DFT results

HfTi2VO8 in Cmmm, +0.8% biaxial strain in the (010) plane
functional: DFT (LDA)
remark: doubtful: the average over energy may be far from the value at the Fermi level itself, and can even change the other way
near-Fermi-level density of states (DOS, window half-width ≈ 0.4 eV): 0.294 states/eV per atom
spin polarization around the Fermi energy: 75.77 %

copper(II) selenide in F4̄3m
functional: PBE+D3(BJ)
density: 5.965 g/cm3
average nearest-neighbour interatomic distance: 2.344 Å
cell length a: 5.414 Å
smallest separation between any copper atom and another atom: 2.344 Å
expt.: CuSe (klockmannite, P63/mmc): density = 5.99 g/cm³ (natural mineral)

barium disilicide in P6/mmm, P = 1.5 GPa
functional: DFT-PBEsol
cell length a: 4.063 Å
lattice constant c: 4.944 Å
density: 4.545 g/cm3
average nearest-neighbour interatomic distance: 2.700 Å
minimum first-shell distance around Si: 2.346 Å
longest center-to-vertex distance in the Si coordination polyhedron: 2.346 Å
expt.: BaSi2 (P6/mmm) at ambient pressure: a = 4.39, c = 4.83 Å (diffraction); BaSi2 (orthorhombic BaSi2 type, Pnma) at ambient pressure: density = 3.54 g/cm³

ordered GeTe₀.₅Se₀.₅, isolated sheet
functional: HSE06@PBE
remark: doubtful
ionisation energy: 4.51 eV

ordered Zr₀.₅Hf₀.₅O₂ in R3̄m, using the ZrTiO₄ cell parameters
functional: SCAN
calculated minimum direct energy gap: 4.533 eV

Co₄PtSi₁₀ in C2/m
functional: MACE-MPA-0 (machine-learned potential)
remark: without LO-TO splitting
highest phonon wavenumber at q = 0 (without LO–TO splitting): 372 1/cm

AgAl in P6̄m2
functional: BLYP
near-Fermi-level density of states (DOS, window half-width ≈ 0.2 eV): 0.297 states/eV per atom
average electron speed at the Fermi level: 10.11 10⁵ m/s
ħω_p (directional average): 7.296 eV
intraband plasma frequency ω_p (E ∥ ab): 7.453 eV
Drude ħω_p (c-axis component): 6.971 eV
ρ_0λ averaged over transport directions: 10.94 10⁻¹⁶ Ω m²

HfVO₄ in Pmn2₁
functional: CHGNet 0.3.0 (machine-learned potential)
lowest Γ-point phonon frequency excluding acoustic modes (imaginary reported as negative): 35.28 1/cm

B2 PtAl in Pm3̄m, +0.75% (001) biaxial strain
functional: DFT-PBE
cell volume per atom: 14.8 Å³ per atom

Hf₂ZrTiO₈ in P4̄2m, -0.5% (001) biaxial strain
functional: DFT (LDA)
E_strain: 0.957 meV/atom
direction-averaged in-plane stress σ_ip (positive for tension): -2.618 GPa

monoclinic triiron tetraselenide in C2/m, NM calculation
functional: DFT (r2SCAN)
near-Fermi-level density of states (DOS, window half-width ≈ 0.4 eV): 0.841 states/eV per atom

YCo5 in P6/mmm, -2.25% uniaxial strain along [0001], other dimensions held
functional: DFT-PBEsol
near-Fermi-level density of states (DOS, window half-width ≈ 0.2 eV): 1.601 states/eV per atom
spin polarization around the Fermi energy: -71.90 %
largest on-site spin moment: 1.445 μB
axial stress under uniaxial loading (tensile positive): -7.542 GPa
expt.: unstrained YCo5 (CaCu5 type, P6/mmm): ordered moment = 1.74 μB (for Co, neutron diffraction)

BST50 in Amm2, +3% (001) biaxial strain
functional: DFT-PBE
cell length a: 4.075 Å
unit cell dimension b: 8.152 Å
lattice constant c: 7.929 Å
density: 5.254 g/cm3
average nearest-neighbour interatomic distance: 2.113 Å
minimum first-shell distance around Ba: 2.812 Å

RbLiSr2Cl6 in P4/mmm, at 3 GPa
functional: DFT-PBE
cell length a: 5.460 Å
lattice constant c: 10.92 Å
density: 2.451 g/cm3
average nearest-neighbour interatomic distance: 2.946 Å
average Sr-site bond length (6 nearest neighbors): 2.731 Å

LaCu2Si2 in I4/mmm, +3% uniaxial strain along [110]
functional: DFT (r2SCAN)
near-Fermi-level density of states (DOS, window half-width ≈ 0.2 eV): 0.279 states/eV per atom
E_strain: 6.177 meV/atom
axial stress under uniaxial loading (tensile positive): 3.799 GPa

Sr₂WVO₆ in Fm3̄m
functional: PBE+U
calculated E_g sampled on the k-grid (possibly larger than the full-zone gap, set to 0 when less than 0.1 eV): 0.91 eV

Zr₂HfSiO₈ in Cmm2
functional: MACE-MPA-0 (machine-learned potential)
enthalpy of formation: -3.27 eV/atom

delta-hafnium nitride
functional: DFT (r2SCAN)
remark: without LO-TO splitting
highest phonon wavenumber at q = 0 (without LO–TO splitting): 500 1/cm

Nb₂S₅ in Pmmn, P = 4 GPa
functional: DFT-PBEsol
density: 3.594 g/cm3
average nearest-neighbour interatomic distance: 2.266 Å
smallest separation between any niobium atom and another atom: 2.173 Å

scandium(III) telluride, isolated sheet, -2% uniaxial strain along the shortest lattice vector
functional: DFT-PBE
ionisation energy: 5.16 eV

platinum disulfide in P3̄m1, +2% (0001) biaxial strain
functional: DFT (r2SCAN)
remark: doubtful: the gap is so narrow that the bands may be crossed or inverted
calculated minimum direct energy gap: 1.019 eV

RuCoIr₂Si₈ in P2/m
functional: DFT (r2SCAN)
cell volume per atom: 14.5 Å³ per atom

Pb₃HfSn₂O₉ in Cmmm
functional: SevenNet-0 (machine-learned potential)
cell volume per atom: 14.2 Å³ per atom

sodium indate in R3̄m, [112̄0] axis strained uniaxially by +2%
functional: DFT-PBEsol
E_strain: 2.681 meV/atom
axial stress under uniaxial loading (tensile positive): 3.582 GPa